| crystal | symmetry | system | method | remark | result | measured |
|---|---|---|---|---|---|---|
| CdMg4S4Se | I-4m2 | -4.5% biaxial strain in the (110) plane | HSE06+BSE | - | refractive index n at 589 nm with electron-hole interaction 2.307 | - |
| post-perovskite magnesium metasilicate | - | - | TM | - | atomic volume 8.2 Å³/atom | MgSiO3 (Pbca): volume = 10.41 Å³/atom (diffraction) |
| LaPdAs | P6₃/mmc | - | HSE | - | formation energy -1.51 eV atom⁻¹ | - |
| Ag₂CuIn | I4/mmm | - | PET-OMat-S (machine-learned potential) | - | formation energy 0.02 eV atom⁻¹ | - |
| GaAl2N3 | P3m1 | +1% biaxial strain in the (0001) plane | DD-r2SCANH | - | calculated E_g^dir 4.929 eV | GaAl2N3 (alloy, P63mc): band gap = 4.87 eV (film, optical transmittance and reflectance) |
| Ta₂CSb | P6₃/mmc | - | optB88-vdW | without LO-TO splitting | ω_max(Γ) 600 cm-1 | - |
| Cu₂AgB | R3m | - | PET-OMat-S (machine-learned potential) | - | atomic volume 12.3 Å³/atom | - |
| Na4SrAs2 | R-3m | - | MACE-MPA-0 (machine-learned potential) | - | atomic volume 25.7 Å³/atom | - |
| SrRh3Zn2 | P6/mmm | - | SevenNet-0 (machine-learned potential) | - | G_Hill 42.52 GPa; modulus of elasticity (Hill average) 113.6 GPa; elastic tensor component C11 149.6 GPa; elastic tensor component C12 73.66 GPa; elastic tensor component C13 97.59 GPa; elastic tensor component C33 242.8 GPa | - |
| Ca4Bi2O | I4/mmm | - | r²SCAN | - | a-axis length 4.736 angstrom; c lattice constant 16.51 angstrom; mass per unit volume 5.330 g cm⁻³; average nearest-neighbor distance ⟨d_NN⟩ 2.711 angstrom; minimum distance from Bi to its nearest neighbors 3.243 angstrom; distance from Bi to its farthest first-shell neighbor 3.370 angstrom | a = 4.719 Å |
| AgBTe₂ | C2/m | - | rev-vdW-DF2 | doubtful: it includes the strain energy of another functional's geometry | formation energy 0.13 eV atom⁻¹ | - |
| CsCl-type iron monosilicide | - | +1% biaxial strain in the (111) plane | r²SCAN | - | wavenumber of the lowest-lying optical phonon at the Brillouin zone centre (negative if imaginary) 313.7 cm-1 | - |
| CaZnIn | I4/mmm | - | GGA-PBEsol | - | formation energy -0.29 eV atom⁻¹ | - |
| SrLaYAg | P4mm | - | PET-OMat-S (machine-learned potential) | - | formation energy -0.11 eV atom⁻¹ | - |
| HfMo₅ | P4/mmm | - | GGA-PBEsol | - | bulk elastic modulus 237 GPa | - |
| ZrPt₂SSe₅ | P3m1 | +2.25% uniaxial strain along [0001], other dimensions held | HSE06+D3(BJ) | - | calculated energy gap 0.00 eV | - |